[DFT-r2SCAN] Cl1 H1 Pb1 (No. 194), neutral Cl vacancy (VCl), 24-atom cell: DOS within ~0.4 eV of EF = 0.139 states/eV per atom
[DFT (LDA)] 4H-zinc(II) sulfide, neutral F at an interstitial site (Fᵢ), under +2.4% of biaxial strain in the (0001) plane, 32-atom cell, S-rich (remark: doubtful: it includes the strain energy of another functional's geometry): E_form = -1.28 eV
[rSCAN] Al4 As3 P1 (No. 215): hole effective mass (harmonic mean over directions) = 0.277 m_e
[PBE+D3(BJ)] Nb1 P1 Sc1 Te2 (No. 160), two-dimensional structure, 2 layers: mean NN distance = 2.658 Å, distance between the outermost atomic planes = 16.44 Å, average layer spacing d_avg = 9.710 Å
[DFT-r2SCAN] (101̄0) α-quartz silicon dioxide surface (No. 154), 11.4 Å film: electron affinity = 4.52 eV; vs experiment: SiO2 (phase not stated): electron affinity = 0.9 eV
[DFT-PBEsol] As6 Ga5 In1 (No. 6): E_f = -0.28 eV/atom
[DFT-r2SCAN] (112̄0) Al1 In1 P2 surface (No. 156), 10.0 Å film: theoretical lowest direct bandgap = 2.123 eV; vs experiment: In0.5Al0.5P (zincblende random alloy, F-43m): smallest direct gap = 2.6 eV (film, low-temperature optical absorption)
[PBE+D3(BJ)] BiSbSeTe2 (P2/m), sheet, 1 layer: ionization energy = 5.07 eV